crystal, space group, system, theory, remark, computed minimum direct energy gap [eV], lab value
cubic GaAs, -, -, vdW-DF3-opt2, -, 0.19, band gap 1.43 eV (bulk)
columbite-type CaNb2O6, -, with r2SCAN cell and atomic positions, HSE06, -, 5.43, -
B3 BeS, -, -, r2SCAN+D4, -, 6.21, -
Na2SiO3, Cmc21, -, r2SCAN0, -, 7.22, -
tetragonal SrC2, I4/mmm, -, HSE06, -, 3.81, -
Ba3Bi2TeO9, "P-3c1, No. 165", with r2SCAN cell and atomic positions, evGW0, -, 3.87, -
marcasite-type OsP2, -, -, r2SCAN0, -, 2.70, -
Gd4GaSbS9, Aea2, on the r2SCAN structure, PBE0, -, 3.86, band gap 2.41 eV (orthorhombic)
Cs3Cu2I5, "Pnma, No. 62", lattice parameters and atomic positions from r2SCAN+rVV10, DD-r2SCANH with spin-orbit coupling, -, 4.94, band gap 3.8 eV (single crystal)
chalcopyrite CuGaS2, "I-42d, No. 122", -, RPBE, -, 0.58, "band gap 2.43 eV (chalcopyrite, direct)"
Sr2InNbO6, P21/c, -, r2SCAN+D3, -, 4.42, -
RbY(TeO3)2, "Pnma, No. 62", with r2SCAN cell and atomic positions, HSE06, -, 4.29, -
FeGe(OH)6, P1, -, r2SCAN0, -, 4.65, -
SbSBr, "Pnma, No. 62", -, PBE, it relaxed far from the starting structure, 1.70, band gap 2.22 eV
CaZn2P2, "P-3m1, No. 164", with r2SCAN cell and atomic positions, G₀W₀@r2SCAN, -, 2.04, -
LiZnP, "F-43m, No. 216", with r2SCAN cell and atomic positions, B3LYP, -, 2.88, -
Ti3O5(OH)2, C2/m, -, LAK, -, 3.69, "Ti3O5(OH)2 (layered trititanate, C2/m): band gap 3.65 eV (nanostructure, UV-vis diffuse reflectance)"
Pb7O4(BO3)Br3, C2/c, -, PBE0, -, 3.67, -
SrHI3O9, "P2_1/c, No. 14", -, SCAN, -, 3.51, -
RbBiGeS4, "P2_1/c, No. 14", lattice parameters and atomic positions from r2SCAN+rVV10, r2SCANh, -, 2.76, -
CuP2, "P2_1/c, No. 14", with r2SCAN cell and atomic positions, r2SCANh, -, 1.52, -
Ba3Sr2Ti5O15, "C2/m, No. 12", with r2SCAN cell and atomic positions, B3LYP, -, 3.70, "Ba0.6Sr0.4TiO3 (alloy, Pm-3m): smallest direct gap 3.55 eV (film, optical transmission)"
hemimorphite (Zn4Si2O7(OH)2·H2O), -, -, optB86b-vdW, -, 3.41, -
BiO(IO3), Pca21, on the r2SCAN+rVV10 structure, QSGW with the vertex, -, 4.68, -
inverse spinel NiFe2O4, "Imma, No. 74", -, HSE06+D3, D3 may have made this false, 3.10, -
Sn2P2Se6, P21/c, on the r2SCAN+rVV10 structure, HSE06, -, 1.88, band gap 1.73 eV (single crystal)
Pb2Nb2O3(SeO3)4, "C2/c, No. 15", with r2SCAN cell and atomic positions, HSE06 with spin-orbit coupling, -, 3.85, -
Ce2O3, "P-3m1, No. 164", -, B3LYP, -, 3.34, band gap 2.4 eV (optical measurement)
o-LuFeO3, -, structure from r2SCAN with a Hubbard U correction, r2SCAN0, -, 5.20, "optical gap 2.06 eV (orthorhombic perovskite, powder, direct-transition Tauc fit, UV-vis absorbance)"
BaLa2In2Se7, "Pbam, No. 55", lattice parameters and atomic positions from r2SCAN+rVV10, G₀W₀@r2SCAN, -, 1.88, -
C40 CrSi2, -, -, r2SCAN+D4, -, 0.80, smallest direct gap 0.67 eV (optical absorption)
BiTeI, "P3m1, No. 156", lattice parameters and atomic positions from r2SCAN+rVV10, "G₀W₀@r2SCAN, plus r2SCAN's shift by spin-orbit coupling", -, 0.75, BiTeI (P-3m1): band gap 0.38 eV